First-principles data

Ag1 Al4 Au3 O8 in R-3m
functional: HSE06 hybrid DFT
bulk modulus: 186 GPa

Ba1 Bi2 Mg1 in I4/mmm
functional: DFT (PBEsol)
bulk modulus: 34 GPa

C6H5FN2 in P-1
functional: r2SCAN+D3(BJ)
bulk modulus: 12 GPa

Al3 Cd2 Mg1 Sc6 in C2/m, constrained to the MgCd2Sc6In3 lattice
functional: DFT (PBEsol)
bulk modulus: 57 GPa

Ag3 Pt4 W1 in I4/mmm
functional: HSE06 hybrid DFT
bulk modulus: 179 GPa

Al1 Ba2 Co1 in R3m
functional: DFT (PBEsol)
bulk modulus: 17 GPa

Al15 Hf5 La3 O37 in Cc
functional: MACE-MPA-0 (machine-learned potential)
bulk modulus: 126 GPa

P1 Pd2 Te3 in P-3m1
functional: DFT (PBEsol)
bulk modulus: 60 GPa

Ge1 Sb1 Se1 in C2/m
functional: PET-MAD-S 1.6+D3(BJ) (machine-learned potential)
bulk modulus: 23 GPa

Mg3 Te7 Zn4 in Cm, constrained to the Cd3Zn4Te7 lattice
functional: r2SCAN meta-GGA
bulk modulus: 41 GPa

Ge2 Hf3 N8 Si1 in R3m
functional: SevenNet-0 (machine-learned potential)
bulk modulus: 225 GPa

B4 Ga1 Hf1 in Immm
functional: MACE-MPA-0 (machine-learned potential)
bulk modulus: 190 GPa

Pt2Cu3Au3 in Pm, Pm order with 43% unlike pairs
functional: EAM (force field)
bulk modulus: 167 GPa

Al1 Fe2 in P-3m1
functional: HSE06 hybrid DFT
bulk modulus: 137 GPa

Hg2 Mg1 S3 in P-3m1
functional: PET-OMAD-S (machine-learned potential)
bulk modulus: 73 GPa

CdHg4S5 in I-4
functional: DFT (PBEsol)
bulk modulus: 60 GPa

CaLaAuGa in F-43m
functional: PET-OMAD-S (machine-learned potential)
bulk modulus: 59 GPa

Au1 O2 Sc1 in R-3m
functional: r2SCAN meta-GGA
bulk modulus: 150 GPa

Re1 S1 Se1 in Cm
functional: rev-vdW-DF2
bulk modulus: 50 GPa

ScNiSb in F-43m, on the lattice of LuNiSb
functional: DFT (PBEsol)
bulk modulus: 82 GPa

3R-NbS2
functional: DFT-LDA
bulk modulus: 59 GPa
experimental value: bulk modulus 57 GPa (3-layer polytype, powder X-ray diffraction in a diamond anvil cell to 14 GPa)

Nb2 P4 Si4 Ta1 W1 in I4mm
functional: PET-OMat-S (machine-learned potential)
bulk modulus: 175 GPa

Mn3Se4 in Fd-3m
functional: r2SCAN meta-GGA
remark: not the ground state
bulk modulus: 67 GPa

Co1 Rh3 Ru4 in Pm
functional: MACE-MPA-0 (machine-learned potential)
bulk modulus: 300 GPa

fluorite TiO2 in Fm-3m
functional: MACE-MPA-0 (machine-learned potential)
bulk modulus: 234 GPa
experimental value: TiO2 (rutile, P42/mnm): bulk modulus 209 GPa (ultrasonic)

Co2 In2 Ni1 in R3m
functional: PET-OMat-S (machine-learned potential)
bulk modulus: 115 GPa

Ge2 Mo2 W1 in P4/mbm, constrained to the Ti2WGe2 lattice
functional: PET-OMat-S (machine-learned potential)
bulk modulus: 179 GPa

Br in I4/mmm
functional: r2SCAN+D3(BJ)
bulk modulus: 29 GPa
experimental value: Br (solid, Cmce): bulk modulus 14.3 GPa

Cd1 Hg1 Mg1 Se3 in C222_1, constrained to the MgCdHgS3 lattice
functional: r2SCAN meta-GGA
bulk modulus: 58 GPa

Hg3ZnS2Te2 in P3m1
functional: SevenNet-0 (machine-learned potential)
bulk modulus: 40 GPa

Al7 As3 Sb4 in R3m
functional: SevenNet-l3i5 (machine-learned potential)
bulk modulus: 55 GPa

Al6 As5 P1 in R3
functional: DFT (PBEsol)
bulk modulus: 75 GPa